Computed values

rock-salt ZnO in Fm-3m was studied in rigid-ion Morse (force field), where its volume equals 9 Å³/atom. Experiment gives ZnO (P63mc) a volume of 11.90 Å³/atom (293 K, diffraction). WMo3S6Se2 in No. 8 was studied in r²SCAN+D3(BJ), where its volume equals 19 Å³/atom. Within PBEsol, Hf4WC5 in No. 166 (+0.5% (0001) biaxial strain) is found to have a volume of 12 Å³/atom. RuCo in No. 156 was studied in PBEsol, where its volume equals 12 Å³/atom. Pb2SSe in No. 166 was studied in SevenNet-0 (machine-learned potential), where its volume equals 29 Å³/atom. Within MACE-MPA-0 (machine-learned potential), MgNi3O4 in R-3m (at 1.5 GPa) is found to have a volume of 10 Å³/atom. Within PET-OMat-S+D3(BJ) (machine-learned potential), trigonal Te in P3121 (+1.5% biaxial strain in the (0001) plane) is found to have a volume of 33 Å³/atom. As measured, unstrained Te (P3121) has a volume of 34.00 Å³/atom (diffraction). Al3Ir in No. 194 was studied in PET-OMAD-S (machine-learned potential), where its volume equals 14 Å³/atom.